When NbBiSe4 (P-6m2) is calculated with DFT-PBEsol (remark: doubtful: it includes the strain energy of another functional's geometry), the ΔHf is -0.36 eV per atom.

We ran PBE+D3(BJ) on PtS2 (P-3m1) and found that its lowest zone-centre optic mode frequency (negative when imaginary) is 293.9 cm-1.

When HfNiPb (F-43m) is calculated with DFT-PBE, the Hill-averaged shear modulus GH is 64.83 GPa, the VRH Young's modulus is 163.6 GPa, the elastic tensor component C11 is 210.6 GPa, the elastic tensor component C12 is 66.44 GPa and the elastic tensor component C44 is 60.40 GPa.

When ordered Zr0.5Ti0.5O2 (I-4m2) is calculated with DFT-PBE, the calculated band gap is 2.19 eV. When Zr0.5Ti0.5O2 (alloy, Pbcn) is measured, the band gap is 3.65 eV (diffuse reflectance at room temperature).